Simulation summary

crystal & space group & system & method & remark & result & experimental value \\
\hline
Zn/Ti co-doped rocksalt AlN with 12.5% Zn and 12.5% Ti on the cation sites & - & stress-free, one quasi-random Al36Zn6Ti6N48 cell & r2SCAN+rVV10 & not checked against measurements & lattice constant a 4.102 Å & - \\
layered hexagonal (held flat) GaN with Lu on 8.33% of the cation sites & - & clamped to the wurtzite phase's (0001) plane at -1% biaxial strain, one quasi-random Ga44Lu4N48 cell & r2SCAN+rVV10 & not checked against measurements & lattice constant a 3.189 Å; lattice constant c 5.217 Å & - \\
rock salt Al0.67Sc0.33N with compensating vacancies on 4.17% of the cation sites and compensating vacancies on 4.17% of the N sites & - & stress-free, one quasi-random Al30Sc16N46 cell & PBEsol & - & lattice constant a 4.222 Å & - \\
hexagonal SnTa3S6 & P63/mcm, no. 193 & - & r2SCAN & - & lattice constant a 5.790 Å; lattice constant c 14.591 Å & - \\
hexagonal NbAu2 & P6/mmm, no. 191 & - & PBEsol & the lattice has imaginary phonons at 295 K in one or more functionals & lattice constant a 4.621 Å; lattice constant c 2.729 Å & a = 4.61, c = 2.72 Å (diffraction) \\
wurtzite ZnO with 16.7% Mg on the cation sublattice & - & (0001) film at -3% biaxial strain, one quasi-random Zn40Mg8O48 cell & PBEsol & not checked against measurements & lattice constant a 3.139 Å; lattice constant c 5.352 Å & - \\
GeTe & R3m & polar rhombohedral structure & RPBE & - & lattice constant a 4.261 Å; lattice constant c 11.350 Å & - \\
Ca-substituted perovskite BaTiO3 (5 Ca on Ba sites per 8 formula units) & - & one quasi-random cell, stress-free, space group Pmm2, pseudocubic axes a ≤ b ≤ c & LDA & not checked against measurements & lattice constant a 3.818 Å; lattice constant b 3.829 Å; lattice constant c 3.918 Å; volume per formula unit 57.29 Å³ & - \\